We ran WC on Br-site Te (Te_Br) in tetragonal ordered LiCl0.5Br0.5 [P-4m2] (site fraction 1/8) and found that its total magnetization of the cell is 1 μB and its maximum local spin moment is 0.700 μB. When a neutral interstitial Ar atom (Ar_i) in cubic ScIrBi [F-43m] (24-atom supercell, referenced to the pure elements) is calculated with TPSS (remark: doubtful: it includes the strain energy of another functional's geometry), the formation enthalpy is 4.07 eV. We ran SOGGA on the (100) tetragonal RbMgAgTe2 surface [I-4m2] (d_slab = 9.0 Å) (remark: doubtful: the cells may differ in a second way, such as a distortion that only some of them made, so their differences needn't come from the stated change) and found that its surface energy is 0.39 J m-2. When the (101) tetragonal Hf5Ru4Co surface [P4/mmm] (d_slab = 12.5 Å) is calculated with HISS, the calculated E_gap is 0.00 eV. We ran r2SCAN meta-GGA on Ir-site W (W_Ir) (site 1 of 2) in orthorhombic TaIr [Pmma] (site fraction 1/12) and found that its substitution energy E_sub is 1.88 eV. We ran SCAN+rVV10 on the (010) orthorhombic Ag2CuAl2 surface [Imm2] (d_slab = 3.8 Å) (remark: doubtful) and found that its average DOS within approximately ±0.2 eV of the Fermi level is 0.343 states/eV per atom. When the (11-20) surface of Cd4ZnS4Te [R3m] (6.2 Å film) is calculated with r2SCAN meta-GGA, the surface energy is 0.36 J m-2. When a (110)-oriented slab of CuAl5 (~9 Å thick ({111} of the parent cubic lattice)) is calculated with HSE06 hybrid DFT, the calculated E_gap is 0.00 eV. We ran HSE06 hybrid DFT on a neutral interstitial O atom (O_i) in trigonal NaSrRhF6 [P312] (27-atom supercell, referenced to the pure elements) and found that its formation enthalpy is 2.22 eV. When tetragonal SrLaRu2Ge2 [P4mm] is calculated with v2-sregTM, the average DOS within approximately ±0.4 eV of the Fermi level is 0.648 states/eV per atom. We ran DFT (PBEsol) on the (110) tetragonal Fe4Rh5Zn surface [P4/mmm] (d_slab = 4.2 Å) and found that its work function φ is 4.90 eV. When Ni substituting for Pd (site 2 of 2) in MnFe2Co4Pd2 [P3m1] (12.5% Ni) is calculated with r2SCAN meta-GGA, the lattice parameter a is 2.653 Å, the length of lattice vector c is 18.37 Å, the average bond length at the dopant site (12 nearest neighbors) is 2.626 Å and the relative change in volume per atom is -1.177 %. When the (010) surface of CaLa2Zn [Immm] (10.8 Å film) is calculated with DFT (PBEsol), the average DOS within approximately ±0.2 eV of the Fermi level is 1.225 states/eV per atom. When hexagonal VNi3 [P63/mmc] is calculated with MACE-MPA-0 (machine-learned potential), the volume is 11.2 Å³ per atom. As measured, VNi3 (I4/mmm) has a volume of 11.31 Å³/atom (diffraction). When Cu substituting for Ni in O1-NiO2 [P-3m1] (1 in 9) is calculated with DD-r²SCANH (remark: doubtful), the calculated largest spacing between adjacent energy levels near the Fermi level is 0.742 eV. We ran HSE06 hybrid DFT on a neutral Ge monovacancy (V_Ge) (site 1 of 7) in monoclinic ordered Sn0.125Ge0.875Se [Pm] (32-atom supercell, referenced to the pure elements) (remark: doubtful: it includes the strain energy of another functional's geometry) and found that its formation enthalpy is 2.05 eV.